First-principles data

Formula, Space group, System, Functional, Remark, Result, measured
hexagonal AlRbSi, "P-6m2, No. 187", -, MS2, -, V/N 30.1 Å^3/atom, -
cubic CuAu, "Pm-3m, No. 221", -, SCAN+rVV10, -, V/N 14.1 Å^3/atom, CuAu (P4/mmm): volume = 14.39 Å³/atom (diffraction)
monoclinic BiSbSTe2, "Cm, No. 8", under uniaxial strain of +1% in the [010] direction, PET-OMAD-S+D3(BJ) (machine-learned potential), -, E_strain 0.387 meV per atom; uniaxial normal stress (compression negative) 0.427 GPa, -
rhombohedral NiPdCl6, "R-3, No. 148", -, PBEsol, not the ground state; without LO-TO splitting, top zone-centre optical mode 315 1/cm, -
MgYScPt2, F222, -, r2SCAN+SOC, -, DOS within ~0.4 eV of EF 0.597 states/eV per atom, -
tetragonal SnMnNa2S4, "I-4, No. 82", -, PBEsol, -, crystal density 2.925 g cm⁻³; mean nearest-neighbour (NN) spacing 2.465 angstrom; cell length a 6.439 angstrom; c lattice constant 9.526 angstrom; average nearest-neighbor distance at the 4-coordinate S site 2.583 angstrom, -
orthorhombic PtRuO4, "Cmmm, No. 65", -, LDA+SOC, -, calculated bandgap energy 0.00 eV, -
Ge3S2Se2Te2, P3m1, -, r2SCAN, doubtful: it includes the strain energy of another functional's geometry, ΔHf -0.05 eV per atom, -
VW, Fd-3m, -0.75% biaxial strain in the (111) plane, MS-PBEl, -, calculated bandgap energy 0.00 eV, -
tetragonal InSr2O4, "I4/mmm, No. 139", -, SevenNet-0 (machine-learned potential), -, V/N 16.1 Å^3/atom, -
monoclinic magnesium metavanadate, "C2/m, No. 12", -0.8% (010) biaxial strain, r2SCAN, without LO-TO splitting, top zone-centre optical mode 1017 1/cm, "unstrained MgV2O6 (C2/m): highest zone-centre phonon = 925 cm⁻¹ (powder, Raman)"
CsCl-type PdMn, -, +1% (110) biaxial strain, HISS, not the ground state, calculated bandgap energy 0.00 eV, "unstrained PdMn (P4/mmm): band gap = 0 eV (metallic, no gap)"
monoclinic Ta4Ge3P, "C2, No. 5", -, r2SCAN, -, calculated bandgap energy 0.00 eV, -
monoclinic AgHfSc, "P21/m, No. 11", -, HSE06, -, V/N 21.1 Å^3/atom, -
rhombohedral Zn3PbSe2Te2, "R3m, No. 160", in the unit cell of HgZn3Se2Te2, HSEsol, -, calculated bandgap energy 1.15 eV, -
tetragonal ZnRb2Cl2Br2, "I4/mmm, No. 139", -, r2SCAN+rVV10, -, ΔHf -1.85 eV per atom, -
tetragonal Rb2SCl4IBr, "I4mm, No. 107", -, SOGGA, -, conduction-band effective mass 0.41 m_e, -
tetragonal In3HfLi2, "P4/mmm, No. 123", -, HSE06, -, calculated bandgap energy 0.00 eV, -
rhombohedral Hf2CS, "R-3m, No. 166", -, r2SCAN, -, electron-phonon resistivity at 300 K 35.1 μΩ-cm, -
tetragonal InAu2Pd, "P4/mmm, No. 123", -, HSE06, -, DOS within ~0.2 eV of EF 0.346 states/eV per atom; average Fermi velocity 8.664 10⁵ m/s, -
tetragonal Zn4S2SeTe, "P-4m2, No. 115", -, PBEsol, -, ΔHf -0.64 eV per atom, -
monoclinic SnInAu, "P2/m, No. 10", -, PET-MAD-S 1.6 (machine-learned potential), -, lowest zone-center optical phonon frequency (negative if imaginary) 28.70 1/cm, -
monoclinic AlSiS3, "C2/m, No. 12", -, PET-MAD-S 1.6+D3(BJ) (machine-learned potential), doubtful: it relaxed to a cell whose proportions differ from the given one's by over 8%, ΔHf -0.91 eV per atom, -
trigonal PbMg2S3, "P-3m1, No. 164", -, SCAN+rVV10, -, ΔHf -1.31 eV per atom, -
orthorhombic Ga3Ni3Ir3Mg2Li, "Imm2, No. 44", -, HSE06, -, ΔHf -0.48 eV per atom, -
1T-PdSe2, P-3m1, -2% uniaxial strain along [0001], HSE06, -, DOS within ~0.2 eV of EF 0.301 states/eV per atom; average Fermi velocity 5.314 10⁵ m/s; E_strain 0.850 meV per atom; uniaxial normal stress (compression negative) -0.389 GPa, -
orthorhombic molybdenum trisulphide, "Imma, No. 74", +2% (001) biaxial strain, r2SCAN, -, DOS within ~0.2 eV of EF 0.631 states/eV per atom; E_strain 8.789 meV per atom; mean in-plane normal stress in the tension-positive convention 3.735 GPa, -
monoclinic SnInCu10, "C2/m, No. 12", -2.4% (010) biaxial strain, PBEsol, doubtful, DOS within ~0.4 eV of EF 0.276 states/eV per atom, -
orthorhombic ZnMgSSe, "Pmm2, No. 25", external pressure of 0.5 GPa, r2SCAN, -, direction-averaged lattice contribution to the thermal conductivity at 300 K 16.00 W m-1 K-1; average κL at 300 K (isotopically pure) 16.96 W m-1 K-1, -
rhombohedral PdAg5, "R32, No. 155", in the unit cell of Ag5In, r2SCAN+D3(BJ), -, DOS within ~0.2 eV of EF 0.272 states/eV per atom, -
Au2Ag2SnSb, I4mm, -, PBEsol, -, lowest zone-center optical phonon frequency (negative if imaginary) 41.66 1/cm, -
tetragonal Pt2Nb, "I4/mmm, No. 139", -, PBEsol, -, single-crystal elastic constant C13 177.2 GPa; single-crystal elastic constant C33 489.1 GPa; single-crystal elastic constant C44 97.62 GPa; ν_VRH 0.377, -